r2SCAN run on CoCuY2 (P4/mmm, No. 123) (remark: not the ground state) finished: net magnetic moment μ = 0.18 Bohr magnetons per atom
PBEsol+DMFT run on Al3CoMn2 (P4/mmm, No. 123), +3% biaxial strain in the (001) plane finished: theoretical electronic band gap = 0.00 eV
MACE-MPA-0 (machine-learned potential) run on Hg4PbSe2Te3 (R3m, No. 160) finished: formation enthalpy = -0.22 eV per atom
r2SCAN run on Cu2GaTe4Zn (I-4, No. 82), -1% uniaxial strain along [100] finished: mean strain normal to the load axis = 0.318 %
r2SCAN run on Fe17La2 (R-3m, No. 166), -2% biaxial strain in the (0001) plane finished: density of states within about 0.4 eV of the Fermi energy = 0.665 states/eV per atom, near-EF spin polarization = -53.06 %, highest spin magnetic moment among all atomic sites = 2.711 Bohr magnetons
PET-OMat-S+D3(BJ) (machine-learned potential) run on SSiZr (P4/nmm, No. 129), -3% biaxial strain in the (110) plane, other dimensions held finished: softest optical mode frequency at q = 0 (negative if unstable) = 140.5 cm^-1
r2SCAN run on Co2AlSi (Fm-3m), no spin finished: volume per atom = 10.7 Å^3/atom
r2SCAN run on Si2Sn3 (R-3m, No. 166) finished: lattice constant a = 4.327 angstrom, c-axis length = 53.12 angstrom, density ρ = 4.769 g/cm3, mean nearest-neighbor separation = 2.560 angstrom, min. Si–1NN distance = 2.349 angstrom, largest Si–ligand distance in the first coordination shell = 2.636 angstrom
PET-OMat-S (machine-learned potential) run on CrN4Nb2Ta (R3m, No. 160) finished: C44 = 101.2 GPa, Voigt-Reuss-Hill Poisson ratio ν_VRH = 0.345, longitudinal sound speed in the polycrystalline material = 6.421 km/s, transverse sound velocity vt of the polycrystalline aggregate = 3.126 km/s, θD^el = 478.4 K
LDA run on AgSnSr (P-6m2, No. 187) (remark: doubtful) finished: mean carrier speed at the Fermi energy = 7.723 10⁵ m/s
r²SCAN+D3(BJ) run on C7H4F2Se (P2_1/m, No. 11), at 1 GPa (remark: doubtful: the cell isn't fully relaxed) finished: directionally averaged hole effective mass (harmonic mean) = 0.691 m_e
MS2 run on AuLaSe2 (Pc, No. 7), on the lattice of LaAuS2 (remark: doubtful: a control may not isolate what it is meant to, or may not be quite as described) finished: theoretical Eg (direct) = 1.738 eV
PBEsol run on FePbSn (Ima2, No. 46), spins ferromagnetic finished: volume per atom = 19.7 Å^3/atom
HSE06 run on Ir2PuSi2 (P4/nmm, No. 129), +2.25% uniaxial strain along [110] (remark: not the ground state) finished: density of states within about 0.2 eV of the Fermi energy = 0.434 states/eV per atom, near-EF spin polarization = 9.50 %, highest spin magnetic moment among all atomic sites = 4.801 Bohr magnetons
SevenNet-0 (machine-learned potential) run on AsCs2PZn2 (P-6m2, No. 187) finished: formation enthalpy = -0.43 eV per atom
CAM-B3LYP run on CrAsS4 (C2/m), started as C2/m (form 1) finished: theoretical electronic band gap = 4.15 eV
MACE-MPA-0 (machine-learned potential) run on IrGa2O6 (Pnnm), -2% uniaxial strain along [100] finished: volume per atom = 11.0 Å^3/atom
PBEsol run on Co3FePt3 (Cm, No. 8) finished: density ρ = 15.24 g/cm3, mean nearest-neighbor separation = 2.512 angstrom, lattice constant a = 11.15 angstrom, lattice constant b = 2.660 angstrom, c-axis length = 6.431 angstrom, conventional unit cell angle β = 110.9 deg
HSE06 run on As4GeMgSiZn (I-4, No. 82), -1.2% uniaxial strain along [110] finished: volume per atom = 23.0 Å^3/atom
PBEsol run on Ag3C6CsK2 (C2/m, No. 12), on the lattice of RbK2Ag3C6 finished: theoretical electronic band gap = 2.25 eV
PBEsol+DMFT run on C2CrMo2N2Nb (P-3m1, No. 164), -1.5% uniaxial strain along [11-20] finished: maximum dynamically screened moment of a d shell in the paramagnetic state = 0.109 Bohr magnetons, largest instantaneous d-shell moment m_inst = 1.903 Bohr magnetons, mass enhancement factor = 1.153
Hartree-Fock run on Na4Y2ScInS8 (C2/m), +2% biaxial strain in the (100) plane finished: theoretical electronic band gap = 8.59 eV
rigid-ion Morse (force field) run on scrutinyite-type O2Sn, -1.5% biaxial strain in the (100) plane finished: volume per atom = 11.7 Å^3/atom; vs measured: unstrained O2Sn (P42/mnm): volume 11.92 Å³/atom (diffraction)
HSE06@PBE run on Al2As3Ga4P3 (Pm, No. 6), +3.6% uniaxial strain along [100] finished: theoretical electronic band gap = 1.66 eV